zinc-blende GaSb (F-43m), +3% uniaxial strain along [111], other dimensions held / MACE-MPA-0 (machine-learned potential) (remark: without LO-TO splitting) / top optical phonon 193 cm⁻¹ [experiment: GaSb (F-43m): highest zone-centre phonon 226 cm⁻¹ (by Raman scattering, on a bulk sample)]
orthorhombic Hf3TiB4 (Cmmm, no. 65), 12 GPa / PBEsol / longest distance from Hf to its first shell of neighbours 2.388 Å / change in volume -5.739 %
NbRu2Al (P4/mmm) / r2SCAN (remark: doubtful: it includes the strain energy of another functional's geometry) / energy of formation -0.6 eV per atom
tetragonal VNbO4 (P-4m2, no. 115), 4 GPa / PBEsol / lattice constant a 3.404 Å / lattice constant c 4.976 Å / density 5.987 g/cm³ / mean distance to the nearest neighbour 1.961 Å / mean distance from the V site to its 4 nearest neighbours 1.968 Å